{"compound": "RbPdBi", "space_group": "P213, No. 198", "method": "r2SCAN+rVV10", "formation energy [eV atom⁻¹]": -0.32}
{"compound": "RaNiO2", "space_group": "Cmcm", "system": "temperature: 300", "method": "r2SCAN+rVV10", "lattice contribution to the thermal conductivity at room temperature, maximized over direction (Boltzmann equation, r2SCAN functional) [W m⁻¹ K⁻¹]": 14.11, "lowest directional κ_L at room temperature (r2SCAN+vdW) [W m⁻¹ K⁻¹]": 3.71, "κ_L,max/κ_L,min (r2SCAN+vdW, 300 K)": 3.8, "isotopically pure average lattice thermal conductivity at room temperature (r2SCAN, BTE) [W m⁻¹ K⁻¹]": 7.54, "average relative linewidth ⟨Γ/ω⟩ at room temperature from the r2SCAN phonon Boltzmann equation [%]": 1.4, "phonon mean-free-path at a normalised accumulated thermal conductivity of 0.5 at room temperature (Peierls–Boltzmann equation, r²SCAN) [nm]": 15.1}
{"compound": "HgZn(SeCN)4", "space_group": "I-4", "method": "r2SCAN", "V/N [Å³/atom]": 22.2, "expt.": "volume = 21.32 Å³/atom (293 K, diffraction)"}
{"compound": "YAgSe2", "space_group": "R-3m, No. 166", "method": "r2SCAN", "formation energy [eV atom⁻¹]": -1.40}
{"compound": "RbIrS2", "space_group": "R-3m", "method": "r2SCAN", "density ρ [g/cm³]": 6.73, "E_hull (compound itself excluded from the hull) [meV atom⁻¹]": -26, "cohesive energy [eV atom⁻¹]": 4.28}
{"compound": "MgWP2", "space_group": "R-3m, No. 166", "method": "r2SCAN+rVV10", "formation energy [eV atom⁻¹]": -0.54}
{"compound": "Pd2Ga3", "space_group": "P-3m1, No. 164", "method": "r2SCAN", "energy width of the hyperbolic regime [eV]": 0.00, "C*": 2, "lightness index L*": 80, "redness (a*)": -1, "CIELAB yellow-blue coordinate b*": 2, "smallest principal plasma frequency ħω_p [eV]": 4.57}
{"compound": "La2MgGe2", "space_group": "P4/mbm, No. 127", "method": "r2SCAN+rVV10", "density ρ [g/cm³]": 5.75, "E_hull (compound itself excluded from the hull) [meV atom⁻¹]": -30, "cohesive energy [eV atom⁻¹]": 4.54, "electronic DOS g(E_F) [per eV per atom]": 0.34}
{"compound": "SrCu4Ag", "space_group": "Cmmm", "method": "r2SCAN", "total magnetic moment per atom [μ_B/atom]": 0.00}
{"compound": "Pd2Te", "space_group": "Fm-3m, No. 225", "method": "r2SCAN", "density ρ [g/cm³]": 9.36, "E_hull (compound itself excluded from the hull) [meV atom⁻¹]": 112, "cohesive energy [eV atom⁻¹]": 3.72, "electronic DOS g(E_F) [per eV per atom]": 0.60}
{"compound": "Ca2BeN2", "space_group": "I4/mmm", "method": "HSE06", "total magnetic moment per atom [μ_B/atom]": 0.00}
{"compound": "corundum-type Mg4Ta2O9", "method": "HSE06", "calculated bandgap [eV]": 5.98}
{"compound": "CaAl2Si2-type BaCd2As2", "method": "r2SCAN", "formation energy [eV atom⁻¹]": -0.81}
{"compound": "YBe2Ge2", "space_group": "I4/mmm, No. 139", "method": "r2SCAN", "density ρ [g/cm³]": 5.32, "cohesive energy [eV atom⁻¹]": 4.23, "electronic DOS g(E_F) [per eV per atom]": 0.308}
{"compound": "BaHg2Tl6", "space_group": "P-31m, No. 162", "method": "r2SCAN", "density ρ [g/cm³]": 10.71, "E_hull (compound itself excluded from the hull) [meV atom⁻¹]": 52, "cohesive energy [eV atom⁻¹]": 1.88, "electronic DOS g(E_F) [per eV per atom]": 0.51}
{"compound": "Y2WRuB4", "space_group": "Pmn21, No. 31", "method": "r2SCAN, from the Fermi surface", "direction-averaged plasma frequency [eV]": 0.97}
{"compound": "Pb3Te2I2", "space_group": "R-3m, No. 166", "method": "r2SCAN+rVV10", "bulk modulus (K) [GPa]": 24, "modulus of rigidity [GPa]": 13, "modulus of elasticity in tension [GPa]": 33}
{"compound": "LaRhSe", "space_group": "F-43m, No. 216", "method": "HSE06", "calculated bandgap [eV]": 1.06}
{"compound": "Ni4B3", "space_group": "C2/c, No. 15", "method": "r2SCAN", "calculated bandgap [eV]": 0.00}
{"compound": "KLuO2", "space_group": "R-3m, No. 166", "system": "gap: HSE06, wavelength: 589, thickness: 500", "method": "r2SCAN with independent particles and HSE06's gap, at long wavelengths", "long-wavelength refractive index (IPA)": 1.83, "independent-particle birefringence Δn in the long-wavelength limit": 0.065}
{"compound": "Ag3CuI3Br", "space_group": "R3m, No. 160", "method": "r2SCAN+rVV10", "density ρ [g/cm³]": 5.64, "E_hull (compound itself excluded from the hull) [meV atom⁻¹]": 42, "cohesive energy [eV atom⁻¹]": 2.69}
{"compound": "Bi12ThO20", "space_group": "I23, No. 197", "method": "r2SCAN", "electron effective mass [m_e]": 0.51}
{"compound": "NaIrB", "space_group": "P4/nmm, No. 129", "method": "r2SCAN", "energy width of the hyperbolic regime [eV]": 0.00, "C*": 8, "lightness index L*": 55, "redness (a*)": 8, "CIELAB yellow-blue coordinate b*": -3, "smallest principal plasma frequency ħω_p [eV]": 2.48}
{"compound": "Li3B2", "space_group": "I41/amd", "method": "r2SCAN", "total magnetic moment per atom [μ_B/atom]": 0.00}
{"compound": "Tl4ZnBr2Cl4", "space_group": "Pmn21, No. 31", "method": "r2SCAN+rVV10", "V/N [Å³/atom]": 29.6}
{"compound": "Cs2TaO3F", "space_group": "P1", "method": "HSE06", "calculated smallest direct gap [eV]": 4.01, "calculated band-gap energy (incl. SOC) [eV]": 3.81}
{"compound": "OsRhAl2", "space_group": "I4/mmm, No. 139", "method": "r2SCAN", "lowest principal value of ρ_e-ph at room temperature from the r2SCAN functional [uOhm cm]": 3.57}
{"compound": "Mg2InAlTe4", "space_group": "I-42m", "method": "r2SCAN+rVV10", "calculated bandgap [eV]": 1.02}
{"compound": "RbZnAlP2", "space_group": "Pnma, No. 62", "method": "r2SCAN", "formation energy [eV atom⁻¹]": -0.58}
{"compound": "Sr2Hf(CN2)4", "space_group": "C2/m, No. 12", "method": "r2SCAN", "V/N [Å³/atom]": 16.4}
{"compound": "WB2Se2S2", "space_group": "P3m1", "method": "rev-vdW-DF2", "total magnetic moment per atom [μ_B/atom]": 0.00}
{"compound": "ScAl3N4", "space_group": "Pmn21, No. 31", "method": "HSE06", "calculated smallest direct gap [eV]": 5.06}